Calculated properties

| Crystal | Symmetry | Case | Method | Remark | Result | lab value |
|---|---|---|---|---|---|---|
| ordered NiGe0.5Si0.5 | Pmn2_1, no. 31 | (100) surface plane, 5.0-Å-thick slab | PET-OMat-S (machine-learned potential) | - | surface energy γ 1.47 J/m2 | - |
| Ti2C | R-3m, no. 166 | - | DFT (PBE) | - | unit-cell edge length a 3.084 Å; unit cell dimension c 14.46 Å; crystal density 4.507 g/cm^3; mean nearest-neighbour distance 2.115 Å; minimum interatomic distance 2.115 Å | - |
| ScSbSe2Te | R3m, no. 160 | 2D sheet, 1L nanosheet | PBE+D3(BJ) | doubtful | electron affinity (EA) 4.63 eV | - |
| 6H-PbI2 | P3m1, no. 156 | - | r²SCAN+rVV10 | - | unit-cell edge length a 4.560 Å; unit cell dimension c 21.19 Å | a = 4.557 Å (10-layer polytype, X-ray diffraction) |